Within HSE, a two-dimensional structure of CdO (remark: doubtful: the step to a band edge, which was taken from another method's bands, may not hold here) is found to have a theoretical energy gap of 1.09 eV. MoCo2Si (Fm-3m) (on the lattice of CrCo2Si) was studied in AM05, where its magnetic moment equals 0.28 μB per atom. Al8Cu3Ir (#21) (+3% (001) biaxial strain) was studied in r²SCAN, where its a equals 5.006 angstrom, its unit-cell parameter b equals 8.720 angstrom, its c lattice constant equals 8.349 angstrom, its crystallographic density Dx equals 5.455 g/cm3, its ⟨dNN⟩ equals 2.555 angstrom and its min. Ir–1NN distance equals 2.503 angstrom. Within PBE+D4, rock-salt LaSb is found to have a V/N of 34.1 Å³ per atom. Experiment gives it a volume of 34.35 Å³/atom (diffraction). Within GGA-PBE, Ca2F3Cl (#160) (under 2 GPa pressure) is found to have a V/N of 16.7 Å³ per atom. Within GGA-PBEsol, C14 HfAl2 (P63/mmc) (+0.8% biaxial strain in the (0001) plane) is found to have an a of 5.251 angstrom, a c lattice constant of 8.605 angstrom, a crystallographic density Dx of 7.516 g/cm3, a ⟨dNN⟩ of 2.745 angstrom, a min. Al–1NN distance of 2.557 angstrom and a longest Al bond length in the first coordination shell of 2.694 angstrom. In the lab, unstrained HfAl2 (P63/mmc) shows a density of 7.532 g/cm³ (X-ray). In the lab, unstrained HfAl2 (Zn2Mg type, P63/mmc) shows a = 5.23, c = 8.651 Å. CuAu-ordered AlGaN2 was studied in GGA-PBEsol, where its theoretical energy gap equals 2.71 eV. Within r²SCAN, 4H-SiC (#186) (-1.6% (0001) biaxial strain) is found to have a ΔE vs. the undeformed cell of 10.84 meV per atom and a half-trace of the in-plane stress tensor (compression negative) of -10.75 GPa.